Calculated properties

Within DFT (LDA), Ta$_4$Au in I4/m (under biaxial strain of +2% in the (110) plane) is found to have a density of states within about 0.2 eV of the Fermi energy of 0.859 states/eV per atom, a strain energy of 11.62 meV/atom and a mean in-plane stress (negative in compression) of 5.330 GPa. ZnPd2Cu in Fm-3m was studied in WC, where its density of states within about 0.2 eV of the Fermi energy equals 0.175 states/eV per atom and its mean carrier speed at the Fermi energy equals 9.467 10⁵ m/s. Ir$_2$CoNi in C2/m was studied in DFT-r2SCAN, where its density of states within about 0.2 eV of the Fermi energy equals 0.997 states/eV per atom, its mean carrier speed at the Fermi energy equals 3.952 10⁵ m/s, its DOS spin polarization near E$_F$ equals -20.44 % and its largest single-site spin moment (m$_{max}$) equals 2.096 μ_B. VO in P4/nmm was studied in MN12-SX, where its density of states within about 0.2 eV of the Fermi energy equals 0.377 states/eV per atom and its mean carrier speed at the Fermi energy equals 6.735 10⁵ m/s. TiCoAgCu in P4mm (4 GPa) was studied in OFR2, where its density of states within about 0.2 eV of the Fermi energy equals 0.893 states/eV per atom and its mean carrier speed at the Fermi energy equals 2.220 10⁵ m/s. Hf$_4$C in Pm$\bar{3}$m was studied in DFT-PBEsol (remark: doubtful), where its density of states within about 0.2 eV of the Fermi energy equals 1.185 states/eV per atom. Within DFT-PBEsol, CdAl$_2$ in Fm$\bar{3}$m is found to have a density of states within about 0.2 eV of the Fermi energy of 0.324 states/eV per atom, a mean carrier speed at the Fermi energy of 10.69 10⁵ m/s, a shear modulus (VRH average) of 7.72 GPa, a Hill Young's modulus E$_H$ of 22.23 GPa, an elastic tensor component C$_{11}$ of 65.28 GPa and an elastic tensor component C$_{12}$ of 60.48 GPa. Within DFT-r2SCAN, Co$_2$B in C2/m is found to have a density of states within about 0.2 eV of the Fermi energy of 0.675 states/eV per atom, a DOS spin polarization near E$_F$ of -55.86 % and a largest single-site spin moment (m$_{max}$) of 1.458 μ_B. In experiments on Co2B (I4/mcm), the ordered moment is 0.81 μB (single crystal, for Co, magnetometry). Within DFT (LDA), Pb$_2$AsI in R$\bar{3}$m is found to have a density of states within about 0.2 eV of the Fermi energy of 0.075 states/eV per atom. Ta$_8$Al in I4/mmm (under biaxial strain of -1% in the (001) plane) was studied in DFT-HSE06, where its density of states within about 0.2 eV of the Fermi energy equals 0.709 states/eV per atom, its strain energy equals 2.678 meV/atom and its mean in-plane stress (negative in compression) equals -2.438 GPa. Within DFT-HSE06, Ta$_2$Ru in P4/mmm is found to have a density of states within about 0.2 eV of the Fermi energy of 0.376 states/eV per atom. LaZn$_2$AlGe in Imm2 was studied in DFT-r2SCAN, where its density of states within about 0.2 eV of the Fermi energy equals 0.318 states/eV per atom, its Drude ħω_p (rms average over x, y and z) equals 2.864 eV and its direction-averaged ρλ equals 33.39 10⁻¹⁶ Ω m². alpha-Ti in P63/mmc (+2% uniaxial strain along [0001]) was studied in AM05, where its density of states within about 0.2 eV of the Fermi energy equals 1.129 states/eV per atom, its mean carrier speed at the Fermi energy equals 2.689 10⁵ m/s, its Drude ħω_p (rms average over x, y and z) equals 3.791 eV, its free-carrier plasma energy in the ab plane equals 3.690 eV, its c-axis Drude plasma frequency equals 3.985 eV and its direction-averaged ρλ equals 11.86 10⁻¹⁶ Ω m². Experimentally, unstrained Ti (P63/mmc) has a plasma energy of 2.52 eV (Drude fit by eye to infrared optical constants). Within r²SCAN+D3(BJ), ScNbGe in P4/nmm is found to have a density of states within about 0.2 eV of the Fermi energy of 0.951 states/eV per atom. LuCoPO in P4/nmm was studied in DFT-HSE06, where its density of states within about 0.2 eV of the Fermi energy equals 0.140 states/eV per atom, its DOS spin polarization near E$_F$ equals 33.09 % and its largest single-site spin moment (m$_{max}$) equals 0.744 μ_B. ordered TiS$_{0.5}$SeTe$_{0.5}$ in P3m1 was studied in LDA (VWN), where its density of states within about 0.2 eV of the Fermi energy equals 0.401 states/eV per atom. Within SCAN, TaRuPtNi in Pmmm is found to have a density of states within about 0.2 eV of the Fermi energy of 0.759 states/eV per atom and a mean carrier speed at the Fermi energy of 2.774 10⁵ m/s. Within DFT (LDA), HfZr$_2$Cu in P4/mmm (under biaxial strain of -0.8% in the (001) plane) is found to have a density of states within about 0.2 eV of the Fermi energy of 0.724 states/eV per atom, a mean carrier speed at the Fermi energy of 3.014 10⁵ m/s, a strain energy of 1.024 meV/atom and a mean in-plane stress (negative in compression) of -1.097 GPa. Zr$_2$Ni$_2$Si in Immm was studied in DFT-HSE06, where its density of states within about 0.2 eV of the Fermi energy equals 0.601 states/eV per atom. BaMgIn$_3$ in I$\bar{4}$m2 ((001) plane strained biaxially by +1%, remaining dimensions unchanged) was studied in r²SCAN+D3(BJ)-ATM+SOC, where its density of states within about 0.2 eV of the Fermi energy equals 0.317 states/eV per atom, its strain energy equals 1.773 meV/atom and its mean in-plane stress (negative in compression) equals 0.919 GPa. Within DFT-PBEsol, TaP in R3m is found to have a density of states within about 0.2 eV of the Fermi energy of 0.474 states/eV per atom, a mean carrier speed at the Fermi energy of 3.841 10⁵ m/s, a Drude ħω_p (rms average over x, y and z) of 4.040 eV, a free-carrier plasma energy in the ab plane of 4.515 eV, a c-axis Drude plasma frequency of 2.862 eV and a direction-averaged ρλ of 14.64 10⁻¹⁶ Ω m². Within HSEsol, TaIrRhNi in Pmmm (using the HfIrRhNi cell parameters) is found to have a density of states within about 0.2 eV of the Fermi energy of 0.186 states/eV per atom, a DOS spin polarization near E$_F$ of -44.62 % and a largest single-site spin moment (m$_{max}$) of 0.768 μ_B. Within AM05, BaLaCuO$_4$ in I4mm (under biaxial strain of +3% in the (001) plane) is found to have a density of states within about 0.2 eV of the Fermi energy of 0.236 states/eV per atom. Lu$_3$NbN$_4$ in Cmmm was studied in WC, where its density of states within about 0.2 eV of the Fermi energy equals 0.251 states/eV per atom. Within GFN1-xTB (tight binding), Si$_2$CGe in Pmm2 (-1.5% [010] uniaxial strain) is found to have a density of states within about 0.2 eV of the Fermi energy of 0.099 states/eV per atom, a strain energy of 1.439 meV/atom and a uniaxial stress (tension positive) of -1.973 GPa. In$_2$Ge in C2/m was studied in DFT-PBEsol, where its density of states within about 0.2 eV of the Fermi energy equals 0.414 states/eV per atom. Hf4AuGa in I422 was studied in DFT-PBEsol, where its density of states within about 0.2 eV of the Fermi energy equals 1.155 states/eV per atom, its shear modulus (VRH average) equals 32.31 GPa, its Hill Young's modulus E$_H$ equals 89.78 GPa, its elastic tensor component C$_{11}$ equals 178.9 GPa, its elastic tensor component C$_{12}$ equals 116.0 GPa and its elastic tensor component C$_{13}$ equals 115.0 GPa. Within DFT-HSE06, TaGe in I4$_1$md is found to have a density of states within about 0.2 eV of the Fermi energy of 0.675 states/eV per atom and a mean carrier speed at the Fermi energy of 2.751 10⁵ m/s. Within WC, Au$_2$Sb in Fm$\bar{3}$m is found to have a density of states within about 0.2 eV of the Fermi energy of 0.329 states/eV per atom and a mean carrier speed at the Fermi energy of 8.530 10⁵ m/s. HfWGaC in P$\bar{3}$m1 was studied in AM05, where its density of states within about 0.2 eV of the Fermi energy equals 0.344 states/eV per atom. Within PBEsol+SOC, VRh$_2$Pd in P4/mmm (remark: doubtful: the average over energy may be far from the value at the Fermi level itself, and can even change the other way) is found to have a density of states within about 0.2 eV of the Fermi energy of 1.006 states/eV per atom. Within OFR2, SrMgZn$_5$ in I$\bar{4}$m2 (using the SrMgAu$_5$ cell parameters) is found to have a density of states within about 0.2 eV of the Fermi energy of 0.342 states/eV per atom.